Formula  Space group  Case  experiment  Method  Result
BF3  P212121  -  BF3 (phase not stated): density = 1.87 g/cm³ (143 K, solid, relative density)  r2SCAN+D4  ρ 2.24 g/cm3
AlSbO₃  No. 160  -  -  r2SCAN+rVV10  ρ 5.80 g/cm3; signed distance to the hull of all other phases (positive above) 114 meV per atom; cohesive energy (E_coh) 5.32 eV atom⁻¹
BaCdZn  No. 194  -  -  DFT-r2SCAN  E_f -0.27 eV atom⁻¹
Zr2Se3I  P21/m  -  -  r2SCAN+rVV10  total magnetic moment per atom 0.00 μ_B/atom
B2 HfPt  No. 221  -  volume = 16.85 Å³/atom (diffraction)  DFT-PBE  V/N 18.5 Å3/atom
MnAl₂Te₄  No. 82  -  -  DFT-r2SCAN  V/N 32.2 Å3/atom
Mn₂BeP₂  No. 72  -  -  DFT-r2SCAN  largest atomic magnetic moment 3.77 μ_B; saturation magnetisation μ_0M_s 0.00 T; ferromagnetic stabilization energy relative to the lowest competing magnetic order -443.1 meV per magnetic atom
Fe₂CoGa  No. 123  -  Fe2CoGa (L2_1, Fm-3m): saturation moment per atom = 1.27 μB  DFT-r2SCAN  total magnetic moment per atom 1.72 μ_B/atom
TiNiSi  No. 186  -  -  DFT-r2SCAN  total magnetic moment per atom 0.00 μ_B/atom
thorium silicate  No. 141  -  density = 6.7 g/cm³ (tetragonal, 298 K)  DFT-HSE06  calculated smallest direct gap 7.09 eV; ρ 6.69 g/cm3
LaNi₂P₂  No. 129  -  -  DFT-r2SCAN  E_f -1.06 eV atom⁻¹
Ti4Co4Si7  I4/mmm  -  -  DFT-r2SCAN  E_f -0.70 eV atom⁻¹
Li2MnSiO4  Pc  -  -  DFT-PBE  calculated smallest direct gap 2.50 eV
LuBi(BO₃)₂  No. 148  -  -  DFT-r2SCAN  ρ 6.88 g/cm3; signed distance to the hull of all other phases (positive above) 11 meV per atom; cohesive energy (E_coh) 6.25 eV atom⁻¹
BaTa₂Se₄  No. 25  spin-restricted  -  DFT-r2SCAN  E_f -1.30 eV atom⁻¹
Y3Pt5Al6  P-3m1  -  -  DFT-r2SCAN  E_f -0.97 eV atom⁻¹
Na₂Be₂AsP  No. 187  -  -  HSEsol  calculated smallest direct gap 2.13 eV; ρ 2.67 g/cm3; signed distance to the hull of all other phases (positive above) 8 meV per atom
ScPtZn  No. 63  -  -  DFT-r2SCAN  shear modulus μ 53 GPa; Young modulus 141 GPa
Nb4Co8Al3Si  P4/mmm  -  -  DFT-r2SCAN  largest atomic magnetic moment 1.27 μ_B; saturation magnetisation μ_0M_s 0.51 T; spin polarization ratio at the Fermi energy (absolute value) 99 %; ferromagnetic stabilization energy relative to the lowest competing magnetic order 76 meV per magnetic atom
VCrReMn  P4/nmm  -  -  DFT-r2SCAN  ρ 10.64 g/cm3; cohesive energy (E_coh) 4.85 eV atom⁻¹; electronic density of states at the Fermi level N(EF) 0.698 per eV per atom
rubidium metaphosphate  No. 14  -  -  DFT-PBE  ρ 3.10 g/cm3; signed distance to the hull of all other phases (positive above) 6 meV per atom; cohesive energy (E_coh) 4.97 eV atom⁻¹
Cs₂PdSb₂  No. 63  -  -  DFT-r2SCAN  total magnetic moment per atom 0.00 μ_B/atom
Ba₂TiReO₆  No. 51  -  -  r2SCAN+U  total magnetic moment per atom 0.00 μ_B/atom
BiAlSe₃  No. 40  -  -  r2SCAN+rVV10  first-stage gravimetric selenium release capacity 4.2 %
barium nitride hydride  No. 166  -  -  G0W0 from HSE06  smallest direct quasiparticle gap from G0W0 on top of HSE06 2.68 eV; G0W0 offset of the lowest direct gap above the band gap (HSE06 starting point) 0.25 eV
U₂VN₃  No. 71  -  -  DFT-r2SCAN  V/N 13.0 Å3/atom
iron tetrachloride  No. 121  -  -  r2SCAN+U+rVV10  E_f -0.65 eV atom⁻¹
trititanium pentoxide  No. 12  -  band gap = 0.14 eV  DFT-HSE06  Eg (HSE06) 0.00 eV
Sc₄Ir₅In  No. 83  -  -  DFT-PBE  signed distance to the hull of all other phases (positive above) 6 meV per atom
GdCo3B2  P6/mmm  -  saturation moment per atom = 1.15 μB (magnetization)  DFT-r2SCAN  total magnetic moment per atom 1.17 μ_B/atom
BaAl2O(BO3)2  Cm  -  -  DFT-r2SCAN  shear modulus μ 23 GPa; Young modulus 60 GPa
HfZr₂TiAl₃  No. 187  -  -  DFT-r2SCAN  V/N 18.7 Å3/atom